Calculated properties

Calculations on AlB5N6 (No. 8) with HSE06@PBE yield a calculated direct band gap of 7.128 eV.
Calculations on ordered Ta0.25Nb0.75S2 (No. 10) with GFN1-xTB (tight binding) yield a density of states within about 0.4 eV of the Fermi energy of 0.888 states/eV per atom.
With GGA-PBEsol, we obtain for ordered Mg0.5Cd0.5S0.25Te0.75 (No. 25) an average volume per atom of 30.9 Å³ per atom.
Calculations on PdAg5Sn2 (Pmm2) with PET-OMat-S (machine-learned potential) (remark: without LO-TO splitting) yield a highest-frequency Γ mode without LO–TO splitting of 150 cm-1.
With r2SCAN0, we obtain for ordered Zn0.5Hg0.5La2Se4 (No. 82) (+2% (001) biaxial strain) a calculated direct band gap of 3.167 eV.
Calculations on CO2 (No. 46) with GGA-PBEsol yield a calculated direct band gap of 7.105 eV.
With GGA-PBEsol, we obtain for AlInCdO4 (No. 160) a C13 of 126.5 GPa, a C33 of 288.8 GPa, a C44 of 23.51 GPa, a polycrystalline Poisson's ratio ν (Hill average) of 0.389, a polycrystalline longitudinal elastic wave velocity v_l of 5.869 km/s and a transverse wave speed c_T in a polycrystalline solid of 2.501 km/s.
Calculations on NaMgAs (P4/nmm) with GGA-PBEsol yield a theoretical density of 2.970 g/cc, a mean nearest-neighbour (NN) spacing of 2.778 Å, an a-axis length of 4.378 Å, a lattice parameter c of 7.132 Å and an avg. NN distance at the Mg site (4 neighbors) of 2.685 Å. Experimentally, NaMgAs (P4/nmm) has a = 4.417, c = 7.13 Å (diffraction).
With GGA-PBEsol, we obtain for an ultrathin sheet of BiGe2SbS5 (biaxial strain ε_∥ = +2.25%) an E_strain of 7.664 meV atom⁻¹ and a mean in-plane stress (σ_xx + σ_yy)/2 (negative in compression) of 3.712 N/m.
With GGA-PBEsol, we obtain for K3As (P63/mmc) a polycrystalline shear modulus in the Voigt-Reuss-Hill approximation of 6.88 GPa, a modulus of elasticity (Hill average) of 17.77 GPa, a C11 of 25.39 GPa, a C12 of 13.23 GPa, a C13 of 4.69 GPa and a C33 of 32.30 GPa.
Calculations on MoZrN2 (No. 164) with GGA-PBE yield an a-axis length of 2.968 Å, a lattice parameter c of 5.846 Å, a theoretical density of 8.013 g/cc, a mean nearest-neighbour (NN) spacing of 2.227 Å, a minimum first-shell distance around Mo of 2.201 Å and a maximum first-shell Mo–neighbour separation r_max of 2.201 Å.
With GGA-PBEsol, we obtain for ordered Hf0.25Zr0.25Ti0.5O2 (No. 21) ([001] axis strained by +3.6%, remaining dimensions unchanged) an E_strain of 13.34 meV atom⁻¹ and an applied uniaxial stress (σ > 0 for tension) of 9.374 GPa.